First-principles data

At the DFT (PBE) level, CsAuSe (space group Cmcm, no. 63) (+1.2% uniaxial strain parallel to [100]) shows a mean clamped-ion dielectric constant of 4.277 and an isotropically averaged refractive index n(λ → ∞) of 2.068.
At the DFT (PBE) level, CdZnTe2 (space group P-4m2) (-2% biaxial strain in the (001) plane) (remark: doubtful) shows a mean clamped-ion dielectric constant of 9.301 and an isotropically averaged refractive index n(λ → ∞) of 3.050.
At the DFT (PBE) level, cubic perovskite yttrium orthoaluminate (space group Pm3̄m, no. 221) (under 10 GPa) shows a mean clamped-ion dielectric constant of 4.623. In experiments on YAlO3 (orthorhombic distorted perovskite (Pbnm), Pnma) at ambient pressure, the electronic permittivity is 3.677 (single crystal, along a, 300 K, spectroscopic ellipsometry).
At the DFT (PBEsol) level, Pb2SSe (space group P-4m2) (remark: doubtful) shows a mean clamped-ion dielectric constant of 8.093 and an isotropically averaged refractive index n(λ → ∞) of 2.845.
According to DFT (PBEsol), HfSiC₂ (space group P6₃mc, no. 186) ((101̄0) biaxial strain, ε = +0.5%) (remark: doubtful) has a mean clamped-ion dielectric constant of 12.97 and an isotropically averaged refractive index n(λ → ∞) of 3.602.
According to DFT (PBEsol), Sc₄AlInN₆ (space group Pm, no. 6) (remark: doubtful) has a mean clamped-ion dielectric constant of 9.213.
According to DFT (PBEsol), YGa2N3 (space group Immm) (remark: doubtful) has a mean clamped-ion dielectric constant of 9.665 and an isotropically averaged refractive index n(λ → ∞) of 3.109.
According to DFT (LDA), RbF (space group Fm-3m) has a mean clamped-ion dielectric constant of 2.229, an isotropically averaged refractive index n(λ → ∞) of 1.493 and a n_e − n_o of 0.000. In the lab, RbF (Fm-3m) shows an electronic permittivity of 1.93 (square of refractive index) and a refractive index of 1.396 (at 589 nm, 298 K).
At the DFT (PBEsol) level, Zn4Te3S (space group P-43m) (-2.4% biaxial strain in the (001) plane, other dimensions held) (remark: doubtful) shows a mean clamped-ion dielectric constant of 8.458.
At the DFT (PBE) level, KNaGeF6 (space group F-43m) shows a mean clamped-ion dielectric constant of 1.875, an isotropically averaged refractive index n(λ → ∞) of 1.369 and a n_e − n_o of 0.000.
At the DFT (PBE) level, quartz-type beryllium fluoride (space group P3₁21, no. 152) shows a mean clamped-ion dielectric constant of 1.804, an isotropically averaged refractive index n(λ → ∞) of 1.343 and a n_e − n_o of 0.003. Measurements on BeF2 (amorphous) find a refractive index of 1.275 (at 589 nm).
At the DFT (LDA) level, 3C-germanium carbide ((001) plane strained biaxially by +3%, remaining dimensions unchanged) shows a mean clamped-ion dielectric constant of 8.384, an isotropically averaged refractive index n(λ → ∞) of 2.896 and a n_e − n_o of -0.048.
According to DFT (PBEsol), ordered Hf₀.₂₅Zr₀.₇₅S₂ (space group P4̄3m, no. 215) (remark: doubtful) has a mean clamped-ion dielectric constant of 14.05.
At the DFT (PBE) level, Al3SbAs2 (space group P3m1) (remark: doubtful) shows a mean clamped-ion dielectric constant of 10.84.
According to DFT (PBEsol), K₄CdP₂ (space group R3̄m, no. 166) (+0.8% uniaxial strain parallel to [112̄0]) (remark: doubtful) has a mean clamped-ion dielectric constant of 4.979 and an isotropically averaged refractive index n(λ → ∞) of 2.231.
According to DFT (PBEsol), TiSiC₂ (space group P3m1, no. 156) ((0001) biaxial strain, ε = -0.75%) (remark: doubtful) has a mean clamped-ion dielectric constant of 14.27.
According to DFT (PBEsol), hexagonal gallium phosphide (+0.5% uniaxial strain parallel to [11̄00]) (remark: doubtful) has a mean clamped-ion dielectric constant of 10.38 and an isotropically averaged refractive index n(λ → ∞) of 3.223. When unstrained GaP (F-43m) is measured, the refractive index is 3.3 (300 K). When unstrained GaP (cubic, F-43m) is measured, the electronic permittivity is 8.8.
At the DFT (PBE) level, beta-Si3N4 (space group P63/m) shows a mean clamped-ion dielectric constant of 4.250, an isotropically averaged refractive index n(λ → ∞) of 2.062 and a n_e − n_o of 0.020. When Si3N4 (P63/m) is measured, the electronic permittivity is 4 and the refractive index is 2.05 (β, at 589 nm, in the basal plane).
According to PBE+D3(BJ), InGa₃Se₃S (space group P3m1, no. 156) (+1% uniaxial strain parallel to [0001]) (remark: doubtful) has a mean clamped-ion dielectric constant of 7.527.
At the DFT (PBE) level, rock-salt calcium sulfide (space group Fm3̄m, no. 225) shows a mean clamped-ion dielectric constant of 4.990, an isotropically averaged refractive index n(λ → ∞) of 2.234 and a n_e − n_o of 0.000.
According to DFT (PBE), LiCuO (space group Cmme, no. 67) has a mean clamped-ion dielectric constant of 5.197.
At the DFT (PBE) level, CdZnSSe (space group Pmm2, no. 25) (-0.8% uniaxial strain parallel to [001]) (remark: doubtful) shows a mean clamped-ion dielectric constant of 6.936 and an isotropically averaged refractive index n(λ → ∞) of 2.634.
According to DFT (PBEsol), SrHfO3 (space group Pm-3m) (on the lattice of SrTiO3) has a mean clamped-ion dielectric constant of 4.471, an isotropically averaged refractive index n(λ → ∞) of 2.115 and a n_e − n_o of 0.000.
At the DFT (PBEsol) level, K₂AuAs (space group Cmcm, no. 63) ((001) biaxial strain, ε = +2%) (remark: doubtful) shows a mean clamped-ion dielectric constant of 7.904 and an isotropically averaged refractive index n(λ → ∞) of 2.811.